Simulation summary

According to DFT-r2SCAN, NaCl-type LaS ((001) biaxial strain, ε = -2.4%) has a volume of 24.5 Å³/atom. Measurements on unstrained LaS (Fm-3m) find a volume of 25.08 Å³/atom (diffraction).
At the PET-MAD-S 1.6 (machine-learned potential) level, ZnO in F-43m (+1.2% uniaxial strain along [110]) shows a volume of 11.8 Å³/atom. In experiments on unstrained ZnO (P63mc), the volume is 11.80 Å³/atom (diffraction).
At the MACE-MPA-0 (machine-learned potential) level, Be in P6_3/mmc (uniaxial strain ∥ [0001]: +2.4%) shows a volume of 7.9 Å³/atom. Experiment gives unstrained Be (P63/mmc) a volume of 8.11 Å³/atom (diffraction).
At the DFT-PBEsol level, rock-salt LiCl in Fm-3m shows a density of 2.170 g/cm³, a mean distance to the nearest neighbour of 2.531 Å, a lattice constant a of 5.063 Å and a mean distance from the Li site to its 6 nearest neighbours of 2.531 Å. Experimentally, it has a density of 2.07 g/cm³ (rock-salt) and a = 5.14 Å (298 K).
According to DFT-PBEsol, NaCl (remark: without LO-TO splitting) has a top optical phonon of 167 cm-1. Measurements on NaCl (Fm-3m) find a highest zone-centre phonon of 164 cm⁻¹ (film, far-infrared transmission).
At the DFT-PBEsol level, SiSe2 in P4_12_12 shows a volume of 25.2 Å³/atom. As measured, SiSe2 (Ibam) has a volume of 28.25 Å³/atom (diffraction).
At the PBE0@PBE level, tetragonal SrC2 in I4/mmm shows a calculated band gap of 3.66 eV.
According to GW (G0W0@PBE), cubic CdF2 (at a pressure of 2.5 GPa) has a calculated smallest direct gap of 6.429 eV. Experiment gives CdF2 (Fm-3m) at ambient pressure a smallest direct gap of 8.4 eV.
According to DFT-PBEsol, half-Heusler TiNiGe in F-43m has a mean electron mass of 0.88 m_e.
According to PW91, Al2Mo in P4/mmm has a density of states within about 0.4 eV of the Fermi level of 0.468 states/eV per atom.
At the DFT-PBEsol level, MgZnSe2 in R-3m (uniaxial strain ∥ [0001]: -2.4%) shows a transverse speed of sound in a polycrystal of 2.537 km/s and an elastic Debye temperature of 315.9 K.
At the DFT-PBEsol level, Rh shows a lattice constant a of 3.780 Å, a density of 12.65 g/cm³, a mean distance to the nearest neighbour of 2.673 Å and a mean distance from Rh to its 12 nearest neighbours of 2.673 Å. In experiments on it, a = 3.8 Å (fcc, 298 K) and the density is 12.4 g/cm³ (fcc, 293 K).
At the PBEsol on HSE06 bands with spin–orbit coupling level, Sc2InN3 in I4/mmm (+1.2% uniaxial strain along [001]) (remark: doubtful) shows a hole mobility at 300 K (mean over directions) of 152.8 cm²/(V s) and a hole mobility at 300 K (across the stress, on average) of 228.7 cm²/(V s).
According to DFT-PBEsol, ScInN2 in R-3m (remark: without LO-TO splitting) has a top optical phonon of 580 cm-1.
According to DFT (LDA), β-PdCu (uniaxial strain ∥ [110]: +1%) has a mean Fermi velocity of 3.695 10⁵ m/s, an energy relative to the unstrained cell of 0.590 meV/atom and a uniaxial stress, positive in tension of 1.481 GPa.
According to DFT-r2SCAN, TaSiC2 in P3m1 has a lowest optical phonon at the zone centre (negative if imaginary) of 154.0 cm⁻¹, a resistivity from phonons at 300 K (in the basal plane) of 75.83 μΩ cm, a resistivity from phonons at 300 K (along c) of 77.83 μΩ cm, an electron-phonon coupling constant λ of 0.960 and an electrons' mean free path at 300 K of 2.246 nm.